Computed values

Task: estimate the MACE-MPA-0 (machine-learned potential) result for PbCdTe2 (space group R-3m, no. 166).
Answer: volume 31.9 Å³ per atom

Task: estimate the PBE result for BaCuCoAs2 (space group I-4m2, no. 119).
Answer: volume 20.8 Å³ per atom

Task: estimate the PET-OMat-S (machine-learned potential) result for ordered In0.5Ga0.5B3Sb4 (space group Amm2, no. 38).
Answer: volume 21.4 Å³ per atom

Task: estimate the PET-MAD-S 1.6 (machine-learned potential) result for pyrite-type ZnSe2.
Answer: volume 20.8 Å³ per atom

Q: What does PBE give for IrCuAl4 (space group R-3m)?
A: The volume is 16.7 Å³ per atom.

Q: What does SevenNet-l3i5 (machine-learned potential) give for NiFe (space group P4/mmm)?
A: The volume is 10.2 Å³ per atom.

Task: estimate the PET-OMat-S (machine-learned potential) result for Sc2Hf2CuAg3 (space group I4mm, no. 107).
Answer: volume 19.4 Å³ per atom

Task: estimate the PBEsol result for PbSb2O3S3 (space group Cm, no. 8).
Answer: volume 18.8 Å³ per atom

Q: What does PBEsol give for PdPb4 (space group Ccce, no. 68)?
A: The volume is 26.9 Å³ per atom.

Q: What does PBEsol give for NiZnSn2 (space group P-3m1, no. 164)?
A: The volume is 18.7 Å³ per atom.

Task: estimate the PET-OMat-S (machine-learned potential) result for MgFeF4 (space group Cmmm, no. 65).
Answer: volume 12.1 Å³ per atom

Task: estimate the PET-OMAD-S+D3(BJ) (machine-learned potential) result for Sn2GeSe6 (space group R-3, no. 148).
Answer: volume 22.3 Å³ per atom

Measurements on La2O3 (Ia-3) find a volume of 18.62 Å³/atom (diffraction).
Q: What does PBEsol give for hexagonal La2O3 (space group P-3m1)?
A: The volume is 15.9 Å³ per atom.

Experiment gives NbN (P63/mmc) a volume of 10.55 Å³/atom (diffraction).
Q: What does PET-MAD-S 1.6 (machine-learned potential) give for delta′-NbN?
A: The volume is 10.7 Å³ per atom.

Q: What does PBE give for ZrGe2Si3N8 (space group Pm)?
A: The volume is 12.4 Å³ per atom.

Experiment gives LiH2N (I-4) a volume of 8.15 Å³/atom (diffraction).
Task: estimate the r2SCAN result for LiH2N (space group Fddd, no. 70).
Answer: volume 7.9 Å³ per atom